PBEsol0 gives S1 Te1 W1 (space group P-6m2) (remark: doubtful: the step to a band edge, which was taken from another method's bands, may not hold here) a calculated energy gap of 1.05 eV.
Experiment gives unstrained Cu2O (Pn-3m) a band gap of 2.0 eV (0 K). HSEsol gives cuprite (copper(I) oxide) (-0.75% uniaxial deformation along [001]) a calculated energy gap of 1.89 eV.
As measured, Ba2 O6 Ti1 Zr1 (alloy, Pm-3m) has a band gap of 3.3 eV (diffuse reflectance). rSCAN gives Ba2 O6 Ti1 Zr1 (space group P4/mmm) a calculated energy gap of 2.54 eV.
LDA (VWN) predicts that Sc2PCl (space group Fmmm) (at 9 GPa) has a calculated energy gap of 0.00 eV.
HSE06@PBE gives Ba3WO6 (space group Fm-3m) a calculated energy gap of 4.32 eV.
HSE03 gives Pb3 S2 Se2 Zn1 (space group Cm) a calculated energy gap of 1.35 eV.
LDA predicts that As1 Mn2 Na2 Sb1 (space group P4mm) has a calculated energy gap of 0.24 eV.
PBE predicts that K1 La1 Si4 (space group Pmmm) (+1% biaxial strain parallel to (100)) has a calculated energy gap of 0.00 eV.
HSE06+D3(BJ)-ATM predicts that Al1 As4 B3 (space group Imm2) has a calculated energy gap of 0.86 eV.
HSE06 gives Al2 Ga1 In1 N3 Sb1 (space group P1) a calculated energy gap of 0.00 eV.
r2SCAN predicts that As4 B3 In1 (space group P-43m) (remark: doubtful: the gap is so narrow that the bands may be crossed or inverted) has a calculated energy gap of 0.07 eV.
PBE gives Hf1 Mo2 Si4 Ta1 (space group Pmmm) a calculated energy gap of 0.00 eV.